Task: estimate the DFT-PBEsol result for tetragonal In4PAs2Sb (P-4m2) (remark: without LO-TO splitting).
Answer: highest zone-center phonon 288 cm⁻¹

Task: estimate the DFT (r2SCAN) result for cubic Mg2La (Fd-3m) (remark: without LO-TO splitting).
Answer: highest zone-center phonon 297 cm⁻¹

Task: estimate the DFT-PBEsol result for tetragonal PbMg2H6 (P4/mmm) (remark: without LO-TO splitting).
Answer: highest zone-center phonon 1709 cm⁻¹

Task: estimate the DFT-PBEsol result for WInO4 (Cmmm) (remark: without LO-TO splitting).
Answer: highest zone-center phonon 786 cm⁻¹

Q: What does DFT-PBEsol give for anticotunnite Li2S ((100)-plane biaxial strain: -1%) (remark: without LO-TO splitting)?
A: The highest zone-center phonon is 484 cm⁻¹.
In experiments on unstrained Li2S (Fm-3m), the highest zone-centre phonon is 373 cm⁻¹ (powder, Raman spectroscopy).

Q: What does DFT-PBEsol give for rhombohedral B2PSb (R3m) (under uniaxial strain of +2% in the [11-20] direction, other dimensions fixed) (remark: doubtful: differences from other cells or methods may come from unequal k-meshes, smearings or other settings; without LO-TO splitting)?
A: The highest zone-center phonon is 767 cm⁻¹.

Q: What does DFT (r2SCAN) give for rhombohedral Y2ZnPt3 (R-3m) (remark: without LO-TO splitting)?
A: The highest zone-center phonon is 245 cm⁻¹.

Task: estimate the DFT-PBEsol result for tetragonal Hf4RhIn (P4/mmm) ((001)-plane biaxial strain: +1.2%) (remark: without LO-TO splitting).
Answer: highest zone-center phonon 170 cm⁻¹

Q: What does vdW-DF3-opt2 give for NiCu2Si (I4/mmm) (remark: without LO-TO splitting)?
A: The highest zone-center phonon is 280 cm⁻¹.

Q: What does DFT (r2SCAN) give for Hg7Se2Te5 (R3m) (remark: without LO-TO splitting)?
A: The highest zone-center phonon is 161 cm⁻¹.

Q: What does EAM (force field) give for Pd5Ag3 (Cmmm) (remark: without LO-TO splitting)?
A: The highest zone-center phonon is 202 cm⁻¹.

Task: estimate the HSE06+D3 result for 2H-SnS2 (remark: without LO-TO splitting).
Answer: highest zone-center phonon 354 cm⁻¹
When it is measured, the highest zone-centre phonon is 339 cm⁻¹ (single crystal, room-temperature far-infrared reflectivity).